[DFT (PBE)] Cd5Se3Te2 in Imm2: unit-cell edge length a = 4.492 Å, unit-cell parameter b = 22.47 Å, cell length c = 6.329 Å, ρ = 5.479 g/cm^3, mean nearest-neighbour distance = 2.711 Å, separation of the closest pair of atoms = 2.674 Å
[DFT (PBEsol)] hexagonal Zn2CdO3 in P63mc, N_O defect (next to 4 Zn), 1 in 18: unit-cell edge length a = 3.318 Å, cell length c = 16.59 Å, average of the 4 shortest interatomic distances from the doping site = 1.951 Å, ΔV/V (per-atom volumes) = -0.120 %
[DFT (r2SCAN)] monoclinic NiPt2Pd3Ge3 in Pm: unit-cell edge length a = 6.482 Å, unit-cell parameter b = 3.583 Å, cell length c = 6.549 Å, ρ = 12.38 g/cm^3, mean nearest-neighbour distance = 2.453 Å, conventional-cell β = 119.6 deg
[DFT (PBEsol)] cubic Pd in Fm-3m, Zn_Pd defect, 1 in 27: unit-cell edge length a = 3.870 Å, average of the 12 shortest interatomic distances from the doping site = 2.715 Å, ΔV/V (per-atom volumes) = -0.365 %
[DFT (r2SCAN)] tetragonal Ta2Si in I4/mcm: unit-cell edge length a = 6.175 Å, cell length c = 5.048 Å [measured: a = 6.157 Å (tetragonal)]
[DFT (PBEsol)] tetragonal NiPt2Co2Fe5 in P4/mmm, Ag_Fe defect (next to 4 Fe, 4 Ni and 4 Pt), 20% Ag: unit-cell edge length a = 2.715 Å, average of the 12 shortest interatomic distances from the doping site = 2.759 Å, ΔV/V (per-atom volumes) = 4.074 %
[DFT (PBE)] chalcopyrite GaLiTe2 in I-42d: unit-cell edge length a = 6.404 Å, cell length c = 11.99 Å, ρ = 4.484 g/cm^3, mean nearest-neighbour distance = 2.688 Å, separation of the closest pair of atoms = 2.660 Å [measured: a = 6.338, c = 11.701 Å (chalcopyrite, 300 K, powder XRD)]
[DFT (PBEsol)] SnGeC2, two-dimensional structure: unit-cell edge length a = 3.383 Å, unit-cell parameter b = 5.906 Å, distance between the outermost atomic planes = 0.000 Å